Simulation summary

formula  space group  system  observed  method  remark  result
Sn2Ni7Rb4  R-3m  -  -  DFT (PBE)  -  heat of formation 0.31 eV per atom
ZrHfS2Te2  -  atomically thin sheet, +1% in-plane uniaxial strain perpendicular to the shortest lattice vector  -  DFT (PBEsol)  -  WF 5.07 eV
Ti3Sn  Pm-3m  +1.2% biaxial strain in the (110) plane  -  DFT (PBEsol)  -  average DOS within approximately ±0.2 eV of the Fermi level 1.475 states/eV per atom; avg. Fermi velocity vF 1.870 10⁵ m/s; E_strain 3.780 meV per atom; mean biaxial stress (tension positive) 2.817 GPa
ZnBi2O6  Pnnm  on the lattice of NiBi2O6  unstrained ZnBi2O6 (P42/mnm): optical gap = 1.7 eV (diffuse reflectance)  hybrid DFT (HSE06)  -  calculated band gap 0.79 eV
Pt6Zr2B  Fm-3m  -  -  optB88-vdW  -  heat of formation -0.76 eV per atom
Ga2CoHf6  P-62m  under an applied pressure of 16 GPa  -  DFT (r2SCAN)  -  reflectivity at 589 nm 49.14 %; refractive index n (λ = 589 nm) 3.260; refractive index n (λ = 193 nm) 1.806
rock-salt CoO  Fm-3m  -1.6% biaxial strain in the (110) plane  unstrained CoO (Fm-3m): volume = 9.65 Å³/atom (diffraction)  rigid-ion Morse (force field)  not the ground state  cell volume per atom 9.3 Å³/atom
TiCoScSi2  C2/m  -  -  SCAN+rVV10  -  calculated band gap 0.00 eV
Al3NiPt2Hf3  P-62m  uniaxially strained by +1.6% along [0001]  -  HSEsol  -  average DOS within approximately ±0.2 eV of the Fermi level 0.241 states/eV per atom
Fe2PdCo2  C2/m  -  -  EAM (force field)  -  incompressibility 191 GPa
AuAgMg2O4  Cmmm  -  -  DFT (r2SCAN)  -  average DOS within approximately ±0.2 eV of the Fermi level 0.386 states/eV per atom
wurtzite-derived Zn2PN3  -  uniaxially strained by -2.4% along [100]  -  DFT (r2SCAN)  -  calculated min. direct gap 3.853 eV
NiPdK2H6  P-3m1  -  -  RPA@r2SCAN  -  heat of formation -0.13 eV per atom
Al6ScBP8  P3m1  -  -  hybrid DFT (HSE06)  -  calculated min. direct gap 1.493 eV
Pt3Fe8Mn  Pmmm  -  -  DFT (r2SCAN)  not the ground state; doubtful: it relaxed to a cell whose proportions differ from the given one's by over 8%  cell volume per atom 13.3 Å³/atom
PtPd2Yb  P4/mmm  -  -  DFT (PBEsol)  -  C13 130.6 GPa; C33 200.7 GPa; C44 84.87 GPa; Voigt-Reuss-Hill Poisson ratio ν_VRH 0.327; speed of sound (longitudinal, polycrystalline) 3.915 km s⁻¹; speed of sound (shear waves, polycrystal) 1.987 km s⁻¹